Calculations on orthorhombic pentafluorophenylsilver (AgC6F5) (space group Cmcm) with r2SCAN+rVV10 yield an average QTAIM atomic volume of Ag of 22.7 Å^3, an average QTAIM atomic volume of C of 8.4 Å^3 and an average QTAIM atomic volume of F of 14.5 Å^3.

With r2SCAN+rVV10, we obtain for orthorhombic Bi5Nb3O15 (space group Pnc2) a mean atomic volume of 14 Å³/atom.

With r2SCAN+U shifted to the HSE06 gap, we obtain for Cs2NaCeBr6 double perovskite a direct absorption edge (α = 10 μm⁻¹) of 7.23 eV, an optical absorption coefficient for vertical transitions at a wavelength of 589 nm of 0.00 per μm and a limiting efficiency of a 0.5-micrometre-thick solar cell based on the direct absorption spectrum of 0.0 %.

With r2SCAN, we obtain for orthorhombic LaRuZn4 (space group Cmmm) an unscreened Drude plasma energy of 3.79 eV, a smallest principal Drude plasma energy ħω_p of 2.60 eV, a lowest bulk plasmon energy of 13.76 eV, a solar absorptivity of the opaque material of 48 %, a T_lum (film thickness 10 nm) of 23 % and a width of the hyperbolic frequency range of 0.00 eV.

With r2SCAN+rVV10, we obtain for monoclinic Dy4BIBr4 (space group C2/m) a L* value of 56, a redness (a*) of -3, a b* value of 6 and a C*ab of 7.

Calculations on triclinic BaGa2SiS6 (space group P1) with HSE06 yield a calculated smallest valence-to-conduction band separation at the same k-point of 3.97 eV and a calculated band gap in the presence of spin-orbit coupling of 3.84 eV. When BaGa2SiS6 (alloy, R3) is measured, the band gap is 3.75 eV.

With r2SCAN+rVV10, we obtain for CsHfCl14 (space group P1) an electric field gradient Vzz at Cs of -4.17 ×10²¹ V/m², an EFG asymmetry parameter η at the Cs site of 0.48, a size of the Cs NMR quadrupolar coupling CQ of 0.346 MHz, a max. NQR freq. (Cs) of 0.072 MHz, an electric field gradient Vzz at Hf of 4.59 ×10²¹ V/m² and an EFG asymmetry parameter η at the Hf site of 0.88.

With r2SCAN+rVV10, we obtain for orthorhombic K2AsH (space group Cmcm) a per-atom electron population of the occupied K(3p) states of 6.0, a centroid of the occupied K 3p PDOS (E_VBM = 0) of -14.18 eV, a per-atom electron population of the occupied As(4s) states of 1.7, a centroid of the occupied As 4s PDOS (E_VBM = 0) of -9.20 eV, a per-atom electron population of the occupied As(4p) states of 4.4 and a centroid of the occupied As 4p PDOS (E_VBM = 0) of -0.89 eV.

Calculations on hexagonal Sc6FeBi2 (space group P-62m) with r2SCAN yield a reflectance dip wavelength of 410 nm and a dip reflectance of 40 %.

Calculations on orthorhombic Cs2GaSb2 (space group Pnma) with r2SCAN+rVV10 yield an electron effective mass of 0.58 m₀.

With r2SCAN, we obtain for Ti5In2Ga (space group I4/mmm) an incompressibility of 106 GPa.

Calculations on orthorhombic Ba3Au2In3 (space group Cmcm) with r2SCAN yield a per-atom electron population of the occupied Ba(5p) states of 6.0, a barium 5p band centre (filled states only, Fermi level at zero) of -14.12 eV, a per-atom electron population of the occupied Au(5d) states of 9.7, a gold 5d band centre (filled states only, Fermi level at zero) of -4.62 eV, a per-atom electron population of the occupied In(5s) states of 1.6 and an indium 5s band centre (filled states only, Fermi level at zero) of -5.16 eV.

With r2SCAN+U, we obtain for orthorhombic UTiF6 (space group Immm) an absolute difference between majority- and minority-spin VBM energies of 5.80 eV and an opposite-spin CBM relative to the overall CBM of 0.83 eV.

With r2SCAN, we obtain for orthorhombic ScTiAu6 (space group Pmm2) a per-atom electron population of the occupied Sc(3d) states of 1.9, a scandium 3d band centre (filled states only, Fermi level at zero) of -2.95 eV, a per-atom electron population of the occupied Ti(3d) states of 2.9, a titanium 3d band centre (filled states only, Fermi level at zero) of -2.03 eV, a per-atom electron population of the occupied Au(5d) states of 9.7 and a gold 5d band centre (filled states only, Fermi level at zero) of -4.90 eV.

Calculations on orthorhombic Mn2RhCu (space group Pmm2) with r2SCAN yield a reflectance dip wavelength of 460 nm and a dip reflectance of 55 %.

Calculations on orthorhombic TaNbAuZn (space group Cmm2) with r2SCAN yield a reflectance at 450 nm of 51 %, a reflectance at 550 nm of 57 %, a reflectance at 633 nm of 61 % and a reflectance at 650 nm of 61 %.